## cubic TiMoRuAu (space group F-43m, no. 216), external pressure of 2 GPa
DFT (PBE) results
V/N: 15.9 A^3/atom

## Fe2Pt3CoNi2 (space group Pmm2)
DFT (PBEsol) results
net magnetization: 1.28 μB/atom

## CdMnSeTe (space group P3m1), on the lattice of CdZnSeTe
r2SCAN meta-GGA results
maximum atom-resolved spin moment: 4.461 Bohr magnetons

## monoclinic Al2Ga6Te3Se3S2 (space group Pm, no. 6), external pressure of 6 GPa
r2SCAN+D3(BJ) results
reciprocal of the direction-averaged inverse hole effective mass: 0.300 m₀

## orthorhombic Sn2ZnO3 (space group Cmm2, no. 35)
SevenNet-l3i5+D3(BJ) (machine-learned potential) results
ΔHf: -1.23 eV per atom

## triclinic Zr2Br3Cl5 (space group P1, no. 1), ε_biax = +2% in the (001) plane
PBE+D3(BJ) results
first-shell Zr bond distance (max.): 2.820 Å
out-of-plane strain normal to (001): -1.492 %

## MgSn3O4 (space group P4mm), at 2 GPa
DFT-LDA results
calculated Eg^dir: 1.813 eV

## tetragonal HfTiO4 (space group I-4m2, no. 119), external pressure of 12 GPa
DFT (PBEsol) results
calculated Eg^dir: 2.605 eV

## tetragonal LiScZn2O4 (space group P4/mmm, no. 123)
DFT (PBEsol) results
DOS within ~0.4 eV of EF: 0.059 states/eV per atom

## trigonal In2SeS (space group P3m1, no. 156)
DFT-LDA results
ΔHf: -0.53 eV per atom

## beta-Ti
SevenNet-l3i5 (machine-learned potential) results
V/N: 17.2 A^3/atom
observed: volume = 17.68 Å³/atom (298 K, diffraction)

## tetragonal PbBi2Te4 (space group I-4m2, no. 119), external pressure of 3 GPa
PET-OMAD-S+D3(BJ) (machine-learned potential) results
V/N: 31.4 A^3/atom

## Sb4S4BrI3 (space group Pm), +0.5% uniaxial strain along [001]
PBE+D3(BJ) results
first-shell S bond distance (max.): 2.687 Å
average transverse strain: -0.116 %

## CuI, sheet
SCAN results
ionization energy: 4.97 eV

## tetragonal PtAu (space group P4/mmm, no. 123)
EAM (force field) results
remark: without LO-TO splitting
highest-frequency Γ mode without LO–TO splitting: 141 1/cm

## tetragonal LaNi2Sn2 (space group I4/mmm, no. 139)
DFT-LDA results
DOS within ~0.2 eV of EF: 0.764 states/eV per atom